First-principles data

- Pt2Pd2GeSi (#8), +2.4% uniaxial strain along [010]: PBEsol (remark: doubtful) energy relative to the unstrained cell 3.038 meV/atom
- Zn2SiO4 (I-42d), -1.5% biaxial strain in the (001) plane: mBJ mean electron effective mass 0.43 m_e
- GeSi5N8 (Pm), +6.75% shear strain between [010] and [001]: r²SCAN calculated band gap 4.58 eV
- AuCoO2 (#166): MACE-MPA-0 (machine-learned potential) volume 11.7 Å³/atom
- Heusler MnPd2Ge: LDA density of states within about 0.2 eV of the Fermi level 0.531 states/eV per atom, mean Fermi velocity 5.256 10⁵ m/s, spin polarisation near the Fermi level -12.43 %, largest spin moment on one atom 3.672 μB
- NiS2O5 (#15): PBE+U largest spin moment on one atom 1.810 μB
- TiTa2Si6 (#21), +1.6% uniaxial strain along [100]: PBEsol volume 14.3 Å³/atom
- CuGaSeTe (#24): HSE06 calculated smallest direct gap 1.265 eV; vs experiment: CuGaSeTe (I-42d): band gap 1.4 eV (film, optical transmittance and reflectance)
- ordered AlP0.5As0.5 (#160): PET-MAD-S 1.6 (machine-learned potential) formation energy -0.67 eV/atom
- maricite-type NaMnPO4, -1% biaxial strain in the (100) plane: r²SCAN (remark: not the ground state) lattice constant a 10.61 Å, lattice constant b 6.267 Å, lattice constant c 4.929 Å, density 3.505 g/cm³, mean distance to the nearest neighbour 1.734 Å, shortest distance from P to its first shell of neighbours 1.528 Å; vs experiment: NaMnPO4 (Pnma): a = 10.528, b = 6.321, c = 4.985 Å (on the paper's own axes); unstrained NaMnPO4 (natrophilite, olivine type, Pnma): density 3.41 g/cm³ (measured specific gravity, natural mineral)
- ordered Sn0.5Si0.5O2 (#4): PBEsol calculated smallest direct gap 3.159 eV
- Ga2BP3 (#156): HSE06 calculated band gap 1.61 eV
- SnSi6Ge7 (C2), +1% biaxial strain in the (100) plane, other dimensions held: PET-OMAD-S (machine-learned potential) energy relative to the unstrained cell 2.240 meV/atom, mean in-plane stress, positive in tension 1.592 GPa
- Ge2SbGaTe5 (#156), -2.4% biaxial strain in the (0001) plane: rev-vdW-DF2 strain normal to the (0001) plane 2.511 %
- SrPbTi2O6 (Fm-3m): PW91 mean electron effective mass 0.62 m_e
- Na2NiF5 (C2/m): PBE+U lattice constant a 11.59 Å, lattice constant b 5.531 Å, lattice constant c 7.084 Å, β of the conventional cell 115.1 °